With r2SCAN, we obtain for CeThAsTe₂ [Cmcm] (remark: the magnetic order is undecided) a maximum on-site magnetic moment of 1.04 Bohr magnetons and a μ0M of 0.00 T.
With LDA, we obtain for ⅔ CH3 + ⅓ SH on Ge(111) at +1.2% strain an E_grafting of 0.0940 eV per site and an IP of 4.35 eV.
With r2SCAN+rVV10, we obtain for the CsNO₂(010) surface [P2₁/c] a surface formation energy of 0.23 J/m^2.
With r2SCAN+rVV10, we obtain for β-SnSe a calculated smallest direct gap of 0.58 eV. Experimentally, SnSe (orthorhombic layered Pmcn, Pnma) has a smallest direct gap of 1.05 eV (300 K, polarised white-light reflection/transmission).
With r2SCAN, we obtain for UCoSb₂ [C2/m] a formation energy from the elements of -0.25 eV per atom.
With r2SCAN+rVV10, we obtain for the (100) surface of AuOF [P21/c] a depth of the valence band maximum below the vacuum level in semilocal DFT of 8.63 eV and a χ (semilocal DFT) of 7.43 eV.
With r2SCAN+rVV10, we obtain for Na2PbCl6 [P312] a total magnetic moment per atom of 0.00 μ_B/atom.
With r2SCAN, we obtain for PdAl12 [Cmmm] a formation energy from the elements of -0.12 eV per atom.
Calculations on KGaF₄ [P2₁/m] with r2SCAN+rVV10 yield a formation energy from the elements of -3.06 eV per atom.
With HSE06, we obtain for ScBe₃AlC₃ [R3m] a calculated smallest direct gap of 2.54 eV.
With PBEsol, we obtain for Co4Zn5Ge3 [P4mm] a total magnetic moment per atom of 0.00 μ_B/atom.
With PBEsol, we obtain for ZrO2: monoclinic ZrO2 with 3 O removed, in charge state +1, structure b2327a a ΔE vs. initial structure of -0.53 eV.
Calculations on scheelite-type SrZnF₄ with r2SCAN+rVV10 yield a total magnetic moment per atom of 0.00 μ_B/atom.
Calculations on the LiPaO₃(0001) surface [R-3m] with r2SCAN+rVV10 yield a surface formation energy of 0.75 J/m^2.
Calculations on the Me2NGeH3 precursor at a temperature of 100 °C with B3LYP-D3(BJ) yield a reaction energy (oxide surface) of -0.42 eV.
Calculations on P in Si(001) at +4% strain under As at Δμ = 0 eV with LDA yield a surface energy γ of 0.554 J/m^2, a chemical potential at which the surface clears of -0.849 eV, an average surface stress of 1.96 N/m, a distance in μ from phase coexistence of 0.74 eV and an energy of the segregated relative to the unsegregated state of 0.0676 eV.